Computed values

r2SCAN+rVV10 gives AgI2 (#166) a density ρ of 5.04 g/cm³, an energy above the convex hull of competing phases of 80 meV per atom and a cohesive energy (E_coh) of 2.12 eV atom⁻¹. Measurements on CuCoP2O7 (P1) find a volume of 10.79 Å³/atom (293 K, diffraction). r2SCAN+U gives CuCoP2O7 (#1) a cell volume per atom of 11.0 A^3/atom.